DFT results

Formula; Space group; System; Functional; Remark; Cell volume per atom [Å³/atom]; measured
InAl3P2As2; Pmm2; -; PBEsol; -; 23; -
TlSe-type InTlTe2; I4/mcm; -; PET-MAD-S 1.6 (machine-learned potential); -; 34; volume 32.38 Å³/atom (diffraction)
GaAlO3 (gallium aluminum oxide); R3; -; PBE; -; 9; -
Pb3HfTi2S9 (lead hafnium titanium sulfide); Cmmm; -; PET-MAD-S 1.6 (machine-learned potential); -; 23; -
Sn2TiGeS4Se4; C2; -; LDA; doubtful: it relaxed to a cell whose proportions differ from the given one's by over 8%; 25; -
rocksalt InN; Fm-3m; under uniaxial strain of -1.6% in the [001] direction; MACE-MPA-0 (machine-learned potential); -; 13; unstrained InN (P63mc): volume 15.39 Å³/atom (diffraction)
CrOsO6; P4/mbm; -1% biaxial strain in the (001) plane; PET-OMat-S (machine-learned potential); -; 13; -
AlSb (aluminum antimonide); -; -; PET-OMAD-S (machine-learned potential); -; 29; volume 28.86 Å³/atom (diffraction)
δ′-NbN; P63/mmc; +2.4% uniaxial strain along [0001]; PBE; -; 11; unstrained NbN (P63/mmc): volume 10.55 Å³/atom (diffraction)
CdZn2Se3; P63mc; -; r2SCAN; -; 25; -
CaB2PtO6; R-3; -; SCAN; -; 11; -
Al2GaP2As; Cm; -; PBE; -; 22; -
intermetallic Ir6Pt; R-3m; -; PET-OMat-S (machine-learned potential); -; 15; -
Sn6C5Ge; P3m1; -; rVV10; -; 19; -
beta-LaSc3B4O12; R32; -; SevenNet-0 (machine-learned potential); -; 11; LaSc3B4O12 (Cc): volume 11.10 Å³/atom (diffraction)
CaCo2O4; Cmcm; -2.25% biaxial strain in the (001) plane; MACE-MPA-0 (machine-learned potential); -; 10; -